CaMgGe (#216) by PBEsol (remark: without LO-TO splitting) → highest zone-center phonon frequency 226 cm⁻¹
cubic CdTe (#216) by bond-order (force field) (remark: without LO-TO splitting) → highest zone-center phonon frequency 184 cm⁻¹ [measured: highest zone-centre phonon = 141 cm⁻¹ (Raman scattering)]
YSbI6 (#146) by PET-MAD-S 1.6+D3(BJ) (machine-learned potential) (remark: without LO-TO splitting) → highest zone-center phonon frequency 175 cm⁻¹
wurtzite ZnS (#186) by PBE (remark: without LO-TO splitting) → highest zone-center phonon frequency 321 cm⁻¹ [measured: ZnS (F-43m): highest zone-centre phonon = 277 cm⁻¹ (Raman scattering at room temperature)]
HgCd4S3Se2 (#160) by MACE-MPA-0 (machine-learned potential) (remark: without LO-TO splitting) → highest zone-center phonon frequency 265 cm⁻¹
MgHg5S6 (Cm) by PET-OMat-S (machine-learned potential) (remark: without LO-TO splitting) → highest zone-center phonon frequency 316 cm⁻¹
Cs2BrI (#123) by BLYP (remark: without LO-TO splitting) → highest zone-center phonon frequency 70 cm⁻¹
SnPtSe2S2, freestanding sheet, ε_biax = +1.5% in plane by PBE (remark: without LO-TO splitting) → highest zone-center phonon frequency 315 cm⁻¹
Al3AsSb2 (P3m1), +3% biaxial strain in the (11-20) plane, other dimensions held by PBE (remark: without LO-TO splitting) → highest zone-center phonon frequency 315 cm⁻¹
ScAlGaN3 (#156) by PBEsol (remark: without LO-TO splitting) → highest zone-center phonon frequency 701 cm⁻¹
Sn2ZrTiO6 (Pmm2) by MACE-MPA-0+D3(BJ) (machine-learned potential) (remark: without LO-TO splitting) → highest zone-center phonon frequency 754 cm⁻¹
TaWCo3Cu (#160) by EAM (force field) (remark: without LO-TO splitting) → highest zone-center phonon frequency 420 cm⁻¹